ZnHgSe2 [P3m1], +1.6% biaxial strain in the (0001) plane by SevenNet-0 (machine-learned potential) → volume 27.6 Å³ per atom
Zn2BaP2 [I4/mmm] by GGA-PBEsol → volume 20.6 Å³ per atom [expt.: volume 21.37 Å³/atom (diffraction)]
PbSi2CGe2 [Cm] by PET-OMAD-S (machine-learned potential) → volume 19.3 Å³ per atom
GaScO3 [R3c] by GGA-PBEsol → volume 10.7 Å³ per atom